Task: estimate the DFT (r2SCAN) result for the (103) surface of FePt2 (I4/mmm).
Answer: work function φ 5.15 eV

Q: What does DFT (r2SCAN) give for the PtSnSe (1 0 0) surface (P213, No. 198)?
A: The ionization potential is 5.20 eV.

Q: What does DFT (r2SCAN) give for Zr4PtAl (I422)?
A: The shear modulus is 22 GPa and the E is 62 GPa.

Q: What does DFT (r2SCAN) give for the Cs16SF15 (1 1 0) surface (Fm-3m, No. 225)?
A: The surface energy is 0.13 J m⁻².

Task: estimate the DFT (r2SCAN) result for Cl in dilute solid solution in Zr4AlC3 (P63/mmc, No. 194).
Answer: E_sol(Cl_C) -0.68 eV, heat of solution of chlorine on the carbon sublattice at the solubility limit 2.31 eV and misfit volume of substitutional chlorine on the carbon sublattice 8.2 Å3

Q: What does DFT (r2SCAN) give for the PrPd2Si2 (1 1 6) surface (I4/mmm, No. 139)?
A: The surface energy is 1.41 J m⁻².

Task: estimate the r²SCAN+rVV10 result for CaHfN2 (R-3m, No. 166).
Answer: formation energy -1.89 eV per atom

Q: What does the study of a defect (r²SCAN, against HSE06's band edges) give for Co(Si) in monoclinic Cu2SiS3 (Cc, No. 9)?
A: The defect formation energy (DFE) with EF at the center of the band gap, under defect-favoring growth conditions is 0.92 eV.

Task: estimate the r²SCANh result for Ga17As7O42 (P1) (no spin).
Answer: density 5.18 g cm⁻³

Q: What does DFT (r2SCAN) give for SrAuIn3 (I4mm, No. 107)?
A: The calculated Eg is 0.00 eV.

Task: estimate the DFT (r2SCAN) result for Zn2SnGeN4 (Pc, No. 7).
Answer: atomic volume 12.4 Å3/atom

Q: What does G0W0 with spin-orbit coupling give for lithium indium disulfide (R-3m, No. 166)?
A: The calculated Eg is 3.04 eV.
As measured, LiInS2 (Pna21) has a band gap of 3.56 eV (295 K, optical transmittance).

Task: estimate the r²SCAN+U result for lithium niobate-type magnesium titanium trioxide.
Answer: density 3.91 g cm⁻³ and decomposition energy (negative if stable) 22 meV/atom
When MgTiO3 (geikielite, rhombohedral, R-3) is measured, the density is 3.896 g/cm³ (X-ray).

Q: What does DFT (r2SCAN) give for CuCd2GaSeS3 (Cm)?
A: The bulk modulus K is 67 GPa.

Q: What does DFT (r2SCAN) give for HoPd2Al3 (P6/mmm, No. 191) (remark: 4f levels left out)?
A: The calculated Eg is 0.00 eV.

Q: What does DFT (r2SCAN) give for Y4CuS3 (R-3m, No. 166)?
A: The area-averaged γ of the equilibrium crystal shape (ECS) is 0.84 J m⁻², the equilibrium morphology flatness is 1, the elongation of the crystal's equilibrium form is 1.02 and the ΔEf (5 nm particle) is -1.573 eV per atom.